DFT results

DFT-r2SCAN predicts that Ti₃Au (space group P4/mmm) (+2% biaxial strain in the (001) plane) has a V/N of 17.1 Å3/atom. Experiment gives unstrained Ti3Au (Pm-3m) a volume of 17.83 Å³/atom (diffraction).

MACE-MPA-0 (machine-learned potential) gives Zr6RhNi (space group Pm-3) a V/N of 19.9 Å3/atom.

rVV10 predicts that ZrPtS3Te (space group P3m1) has a minimum optical phonon frequency ω_min at the Γ point (imaginary modes negative) of 23.27 cm⁻¹.

LAK gives L12 TiPd₃ (+3% uniaxial strain along [111]) an E_strained − E_unstrained of 10.11 meV atom⁻¹ and a σ_uniaxial (tensile > 0) of 6.775 GPa.

r2SCAN+rVV10 predicts that VCr₃Se₃S₃ (space group P1) (remark: not the ground state) has a V/N of 18.7 Å3/atom.

DD-r2SCANH gives CdI2-type SiS2 (space group P-3m1) (+1.2% shear strain between [11-20] and [0001]) a calculated min. direct gap of 3.152 eV.

PBE0 gives Mg2Cd4Se3STe2 (space group P1) a calculated band-gap energy of 2.66 eV.

BEEF-vdW gives Ca₆SiGeO₂ (space group Fm3̄m) a Θ_D (elastic) of 484.6 K.

PET-OMAD-S (machine-learned potential) gives LiIn₂SbTe₂ (space group I4̄m2) (+0.75% biaxial strain in the (110) plane) an E_strained − E_unstrained of 0.426 meV atom⁻¹ and an average in-plane stress (σ_xx + σ_yy)/2 (tensile > 0) of 0.276 GPa.

AM05 gives ZnSb₂ (space group Pna2₁) a V/N of 30.9 Å3/atom.

DFT-r2SCAN gives TeO2 (space group Fdd2) (+3% shear strain between [100] and [010]) a calculated band-gap energy of 3.51 eV. Experimentally, unstrained TeO2 (P41212) has an optical gap of 3.5 eV.

DFT-r2SCAN gives LaLuS₃ (space group Cmcm) a calculated min. direct gap of 1.547 eV.

rigid-ion Morse (force field) predicts that Li₂O (space group P4₂/mnm) (started as Pnnm) has a total energy with respect to the Fm3̄m structure of 111.1 meV atom⁻¹.

DFT-PBEsol gives MgYCo₄ (space group F4̄3m) a V/N of 13.8 Å3/atom.

MS-B86bl predicts that Ga₅AlN₆ (space group Cmmm) (-2% biaxial strain in the (001) plane) has a calculated min. direct gap of 1.773 eV.

HISS gives YbNi₄Cd (space group F4̄3m) (-2% biaxial strain in the (111) plane) a V/N of 13.8 Å3/atom.